Benchmark for NaTbS2 (R-3m)

Lattice constant a: calculated: DFT-PBEsol 3.953 Å | experiment: 3.989 Å (α-NaFeO2 type, X-ray diffraction); 3.994 Å (powder, diffraction)
Lattice constant c: calculated: DFT-PBEsol 19.71 Å | experiment: 19.87 Å (α-NaFeO2 type, X-ray diffraction)